Ni6VW (P4/mmm, tetragonal) / r2SCAN / V/N 11.2 A^3/atom
Sn2GeSi (I-42d), temperature: 900 / HSE06 / κ_L along the highest-κ_L direction (BTE, HSE06, 900 K) 15.26 W m⁻¹ K⁻¹ / average isotopically pure lattice thermal conductivity at 900 K (BTE, HSE06) 15.27 W m⁻¹ K⁻¹ / proportion of heat-carrying phonon scattering due to 4-phonon interactions at 900 K (Peierls-Boltzmann equation, HSE06 hybrid functional) 43.5 % / thermal-conductivity-weighted median phonon mean free path at 900 K from HSE06 BTE calculations 476.7 nm / HSE06 lattice thermal conductivity in the a direction at 900 K from the phonon BTE 15.26 W m⁻¹ K⁻¹ / HSE06 phonon thermal conductivity in the b direction at 900 K from Boltzmann transport theory 15.26 W m⁻¹ K⁻¹
AlFe4Zr (F-43m, cubic) / r2SCAN / total magnetic moment per atom 1.25 μB per atom
ordered CdSe0.75S0.25 (R3m, rhombohedral), temperature: 300 / HSE06 / phonon thermal conductivity along c at 300 K from Boltzmann transport calculations with the HSE06 hybrid functional 8.26 W m⁻¹ K⁻¹
BV2 (I4/m, tetragonal), (121) surface plane / r2SCAN / γ_surf 3.58 J/m²
HgSSeZn (R3m, rhombohedral) / r²SCAN+rVV10 / phononic thermal conductivity κ_ph parallel to the crystallographic a axis at 300 K from the BTE at the r2SCAN level 2.06 W m⁻¹ K⁻¹ / κ_L along b at 300 K (r2SCAN, phonon BTE) 2.06 W m⁻¹ K⁻¹ / κ_L,c(300 K) from DFT (r2SCAN) + phonon BTE 0.98 W m⁻¹ K⁻¹ / phonon mean free path at which the normalized cumulative κ_L reaches 0.5 (BTE with r2SCAN, T = 300 K) 11.1 nm / isotopically pure average lattice thermal conductivity at 300 K (r2SCAN, BTE) 1.73 W m⁻¹ K⁻¹ / four-phonon (4ph) share of scattering among the phonons responsible for heat transport at 300 K from the Peierls–Boltzmann equation in r2SCAN 35.8 %
BaI6In2 (R3, rhombohedral), wavelength: 400, thickness: 2000, diameter: 80, bias: 5, gap: HSE06, bands: semilocal / AMSET (on r²SCAN's bands) / μ_e in the photodiode 1.8 cm²/Vs / μ_p in the photodiode 0.9 cm²/Vs
IrSr3 (Pnma, orthorhombic) / r2SCAN / total magnetic moment per atom 0.00 μB per atom
K3Nb4O12Sr (Im-3m, cubic) / r2SCAN / V/N 12.8 A^3/atom
Ba2O3Sr (Immm, orthorhombic) / HSE06 / calculated band gap 3.51 eV
Rh4Ru (R-3m, rhombohedral) / r²SCAN, from the Fermi surface / average Drude plasma frequency 8.46 eV
AlNi6Te2 (I4mm, tetragonal) / r²SCAN+rVV10 (remark: the magnetic order is undecided) / total magnetic moment per atom 0.00 μB per atom
Si2Zr3 (P4/mbm, tetragonal), (211) surface plane / r2SCAN / work function 3.69 eV
ordered CdSe0.2S0.8 (Cmc21, orthorhombic), temperature: 300 / r2SCAN / κ_L,c(300 K) from DFT (r2SCAN) + phonon BTE 7.95 W m⁻¹ K⁻¹
AlPSZn (Pmn21, orthorhombic) / r2SCAN / crystal density 3.22 g/cm3 / energy above the convex hull of competing phases -6 meV/atom / cohesive energy E_c 3.72 eV per atom
AsCdP (I212121, orthorhombic) / r2SCAN / phononic thermal conductivity κ_ph parallel to the crystallographic a axis at 300 K from the BTE at the r2SCAN level 5.56 W m⁻¹ K⁻¹ / κ_L along b at 300 K (r2SCAN, phonon BTE) 3.29 W m⁻¹ K⁻¹ / κ_L,c(300 K) from DFT (r2SCAN) + phonon BTE 3.84 W m⁻¹ K⁻¹ / phonon mean free path at which the normalized cumulative κ_L reaches 0.5 (BTE with r2SCAN, T = 300 K) 70.8 nm / isotopically pure average lattice thermal conductivity at 300 K (r2SCAN, BTE) 4.27 W m⁻¹ K⁻¹ / four-phonon (4ph) share of scattering among the phonons responsible for heat transport at 300 K from the Peierls–Boltzmann equation in r2SCAN 8.2 %
Ti6O (P-31c) / r2SCAN / 300 K resistivity of 8-nm-wide square nanowires from r2SCAN, corrected for spin-orbit interaction where applicable 118.5 μΩ-cm / Drude scattering time τ at 300 K 10.9 fs / Ziman resistivity ρ_e-ph at T = 77 K (r²SCAN plus SOC correction, if any) 12.99 μΩ-cm / r2SCAN plasma frequency 2.17 eV / phonon-limited TCR at 300 K (r2SCAN, including any SOC correction) 0.375 % per K / resistivity along the most resistive direction divided by that along the least resistive (r²SCAN, any spin-orbit correction included) 1.12
In5O8Sr (F-43m, cubic), (111) surface plane / r2SCAN / γ_surf 0.72 J/m²
GaPSi (Imm2, orthorhombic) / r²SCAN+rVV10 / max. principal κ_L (300 K, BTE, r2SCAN) 54.12 W m⁻¹ K⁻¹
PdAu2Pb2 (C2/c) / r2SCAN / crystal density 14.14 g/cm3 / energy above the convex hull of competing phases 26 meV/atom / cohesive energy E_c 3.45 eV per atom / density of states at the Fermi energy 0.35 per eV per atom
O9Sc2Se3 (P63/m, hexagonal) / HSE06 / calculated band gap 5.78 eV
H-BLaO3 / HSE06+D3 / V/N 12.5 A^3/atom [measured: volume 12.86 Å³/atom (diffraction)]
wolframite-type MgO4W (P2/c, monoclinic) / derived from AMSET without the carriers' screening of phonons (r²SCAN's bands fitted to HSE06's, with spin-orbit coupling), and from the phonons' Boltzmann equation (r²SCAN+U) / maximum p-type thermoelectric figure of merit at 900 K (κ_L scaled from 300 K) 0.089
ordered ErTe0.5Se0.5 (R-3m, rhombohedral) / r²SCAN+rVV10 (remark: 4f moments left out) / total magnetic moment per atom 0.00 μB per atom